DFT results

## RbIF [I4/mmm]
WC results
theoretical smallest direct gap: 1.645 eV

## Ga4Te3Se [P3m1], +0.75% shear strain between [0001] and [11-20]
HSE06+D3 results
theoretical smallest direct gap: 1.102 eV
energy relative to the unstrained cell: 0.050 meV/atom
shear stress: 0.044 GPa

## GeSiS2Se2 [C2]
r2SCAN results
theoretical smallest direct gap: 2.199 eV

## tetragonal cesium azide
HSE06 results
theoretical smallest direct gap: 5.447 eV

## tetragonal tungsten trioxide [P4/ncc], uniaxial strain ∥ [110]: -3%
HSE06 results
theoretical smallest direct gap: 2.530 eV
energy relative to the unstrained cell: 9.607 meV/atom
uniaxial stress, positive in tension: -8.070 GPa
experimental value: unstrained WO3 (P21/c): smallest direct gap 3.5 eV (direct optical gap, photoelectrochemical)

## AlInCu2S4 [I-42m], uniaxial strain ∥ [001]: -1.5%
r2SCAN results
theoretical smallest direct gap: 0.874 eV

## SrBiAsO6 [P312], -2.4% biaxial strain in the (0001) plane
DSH results
theoretical smallest direct gap: 5.483 eV

## chalcopyrite magnesium silicon arsenide [I-42d], applied [001]–[100] shear of +5.4%
HSE06 results
theoretical smallest direct gap: 1.667 eV
experimental value: unstrained MgSiAs2 (I-42d): band gap 1.83 eV

## ScYGe2O7 [C2], -0.8% (001) biaxial strain
HSE06 results
theoretical smallest direct gap: 6.073 eV
energy relative to the unstrained cell: 1.080 meV/atom
mean in-plane stress, positive in tension: -1.671 GPa

## Pb4Se2STe [Cm], uniaxially strained by +2% along [001], zero transverse strain
MS-B86bl results
theoretical smallest direct gap: 0.753 eV

## PdK2H6 [Fm-3m], constrained to the Rb2PdH6 lattice
HSE03 results
theoretical smallest direct gap: 4.419 eV

## Mg3CdS2Te2 [Pm], +1.5% (001) biaxial strain
HSE06 results
theoretical smallest direct gap: 1.907 eV

## boron monosulfide [R3m]
DD-r2SCANH results
theoretical smallest direct gap: 4.565 eV

## zinc-blende BeSe [F-43m]
HSE06 results
theoretical smallest direct gap: 5.370 eV
experimental value: smallest direct gap 5.5 eV (zincblende, direct gap at zone centre)

## lithium tetrafluoroborate [Cmcm]
DD-RSH-CAM results
theoretical smallest direct gap: 16.52 eV

## Al2GaN3 [I4/mmm], -1.6% (001) biaxial strain
Hartree-Fock results
theoretical smallest direct gap: 13.42 eV
experimental value: Al2GaN3 (alloy, P63mc): band gap 4.87 eV (film, optical transmittance and reflectance)

## InHCl [I4/mmm], P = 6 GPa
GW (G0W0@r2SCAN) results
theoretical smallest direct gap: 3.763 eV

## Sr6SnO8 [Fm-3m]
DD-PBE0+SOC results
theoretical smallest direct gap: 5.194 eV

## CdZnP4 [Pc], applied [010]–[001] shear of +4.5%
HISS results
theoretical smallest direct gap: 2.745 eV

## PtNaPS4 [I4/mcm], P = 0.5 GPa
HSE06 results
theoretical smallest direct gap: 2.859 eV

## AuCuRb2O4 [Amm2]
PBEsol+U results
theoretical smallest direct gap: 0.993 eV

## zinc-blende BeS [F-43m]
M06-SX results
theoretical smallest direct gap: 7.154 eV

## ZnCdMg2Se4 [Cm], +1.6% (001) biaxial strain, out-of-plane dimension fixed
HSE06 results
theoretical smallest direct gap: 2.503 eV

## BaCa3Se4 [Cmmm], on the lattice of BaCa3S4
DSH results
theoretical smallest direct gap: 3.092 eV

## ZrGeO4 [I41/a], +4.5% biaxial strain in the (001) plane, other dimensions held
HSE06 results
theoretical smallest direct gap: 5.133 eV

## CdPbCaO2ICl [Cm]
RS-DDH results
theoretical smallest direct gap: 4.714 eV

## RbKS [P63/mmc]
HSE06 results
theoretical smallest direct gap: 2.826 eV

## TaBa2RbO5 [Immm], +0.8% (010) biaxial strain
r2SCANh results
theoretical smallest direct gap: 4.513 eV

## double perovskite TaLa2NaO6
HISS results
theoretical smallest direct gap: 6.656 eV

## ZnPbSe2 [Cm], constrained to the CdZnSe2 lattice
r2SCAN results
theoretical smallest direct gap: 1.695 eV

## SnGe3O4 [P1]
TASK results
theoretical smallest direct gap: 2.943 eV

## Sc3Cd3P3SeS2 [Cm]
r2SCAN results
theoretical smallest direct gap: 2.409 eV